DFT results

Crystal  Symmetry  System  Functional  Remark  Result  lab value
AlBP2  P-4m2  -  hybrid DFT (HSE06)  -  calculated E_gap 1.35 eV  -
SnO2 (stannic oxide)  P3221  -  DFT (PBE)  -  length of lattice vector a 5.466 Å; c-axis length 6.381 Å; volumetric mass density 4.547 g cm⁻³; mean nearest-neighbour distance 1.971 Å; shortest interatomic contact 1.971 Å  SnO2 (P42/mnm): density = 6.99 g/cm³
LaAgPbSb  P4/nmm  cadmium dopant on a silver site (Cd_Ag), site fraction 1/8  DFT (PBE)  -  density of states within about 0.4 eV of the Fermi energy 0.566 states/eV per atom  -
TiMoN2  P-6m2  (11-20) face, d_slab = 7.2 Å  DFT-LDA  doubtful: it includes the strain energy of another functional's geometry  surface energy σ 3.23 J/m²  -
ScAl3N4  P3m1  (11-20) surface, 6.4 Å film  hybrid DFT (HSE06)  -  electron affinity χ 2.10 eV  -
t-lanthanum vanadate  -  (100) face, d_slab = 7.5 Å  WC  -  surface energy σ 0.48 J/m²  -
Al2PAs  R3m  -  DFT (PBEsol)  doubtful: it includes the strain energy of another functional's geometry  enthalpy of formation -0.50 eV/atom  -
GaAl2AsSb2  P3m1  (11-20) face, d_slab = 4.3 Å  DFT (PBEsol)  -  ionization potential 5.07 eV  -
Ag2S (silver sulphide)  Cmcm  (010) face, d_slab = 14.8 Å  DFT (PBE)  -  ionization potential 5.45 eV  -
MnBi2Te4  -  Al substituting for Mn in a sheet, 1 in 4  DFT-LDA  -  E_vac − E_F 4.47 eV  -
BaSrZrTiO6  P42/m  vanadium dopant on a zirconium site, site fraction 1/4  DFT (PBEsol)  -  total magnetic moment per cell 1 μB; maximum atom-resolved spin moment 0.653 μB  -
Ti2VMoN2  Imm2  (100) face, d_slab = 8.0 Å  DFT (r2SCAN)  -  calculated E_gap 0.00 eV  -
In2Ga2As2BiSb  Pm  -  r2SCAN+D3(BJ)-ATM  -  cell volume per atom 29.1 Å3/atom  -
SiC  C2/m  N substituting for C, 1 in 14  PBE+D3(BJ)  -  length of lattice vector a 3.771 Å; lattice parameter b 9.640 Å; c-axis length 3.124 Å; average nearest-neighbor distance at the doped site 1.373 Å; ΔV_atom/V_atom -0.988 %  -
K4HgP2  R-3m  barium dopant on a potassium site (Ba_K) (10-fold site), site fraction 1/16  PBE+D3(BJ)  doubtful: it includes the strain energy of another functional's geometry  energy of substitution -0.38 eV  -
Si4GeC3  P-43m  -  r2SCAN+D3(BJ)  doubtful  density of states within about 0.4 eV of the Fermi energy 0.089 states/eV per atom  -
TaSiAs  P4/nmm  neutral silicon vacancy (V_Si), 24-atom supercell, elemental reference states  DFT (PBE)  -  formation energy E_f 2.01 eV  -
Th2SiGe  Pmc21  (010) face, d_slab = 11.7 Å  DFT (PBEsol)  -  density of states within about 0.2 eV of the Fermi energy 0.907 states/eV per atom  -
ZrO2  P42/nmc  (100) surface, 7.2 Å film  DFT (PBEsol)  doubtful: the cells may differ in a second way, such as a distortion that only some of them made, so their differences needn't come from the stated change  calculated E_gap 3.54 eV  bulk ZrO2 (tetragonal, P42/nmc): band gap = 5.8 eV
HfO2 (hafnia)  -  slab model of the (100) surface, thickness t ≈ 9 Å  HSE06@PBE  -  calculated E_gap 4.88 eV  -
Ge2SSe  Pmc21  free-standing 2D crystal, thickness of 2 layers  DFT-LDA  doubtful  ionization potential 4.83 eV  Ge2SSe (alloy, Pnma): ionisation energy = 5.6 eV (XPS)
Ti3Nb  I4/mmm  -  DFT (PBE)  -  enthalpy of formation 0.08 eV/atom  -
HfZr7N8  C2/m  C substituting for N (site 3 of 3), 12.5% C  DFT (r2SCAN)  -  density of states within about 0.4 eV of the Fermi energy 0.291 states/eV per atom  -
ScNi2  Fd-3m  neutral Sc-on-Ni antisite, 24-atom cell  DFT (r2SCAN)  -  density of states within about 0.4 eV of the Fermi energy 0.735 states/eV per atom  -
BaSnS2  P21/c  -  SevenNet-0 (machine-learned potential)  -  cell volume per atom 31.5 Å3/atom  volume = 28.57 Å³/atom (diffraction)
AgCu2Sn  P21/m  (010) face, d_slab = 8.9 Å  revPBE  -  E_vac − E_F 4.21 eV  -
CsLiBr2  P4/nmm  (100) surface, 7.8 Å film  PBE+D3  -  electron affinity χ 1.84 eV  -
PdAuSn8  C222  -  PET-MAD-S 1.6 (machine-learned potential)  -  G_H 19.01 GPa; polycrystalline Young's modulus (Hill) 51.04 GPa  -
LaY  P3m1  potassium dopant on a lanthanum site (K_La) (site 1 of 2), 12.5% K-doped  DFT (PBEsol)  -  density of states within about 0.4 eV of the Fermi energy 1.601 states/eV per atom  -
ZrSSe  P3m1  sheet, 2 layers  r2SCAN+D3(BJ)  doubtful  ionization potential 6.11 eV  -
NaCl-type hafnium monocarbide  -  (110) face, d_slab = 4.9 Å  DFT (PBE)  -  density of states within about 0.2 eV of the Fermi energy 0.493 states/eV per atom  -
alpha-tungsten diphosphide  -  (100) face, d_slab = 11.1 Å  DFT (PBEsol)  -  mean nearest-neighbour distance 2.402 Å; vertical distance between the film's topmost and bottommost nuclei 9.404 Å; shortest interatomic contact 2.233 Å  -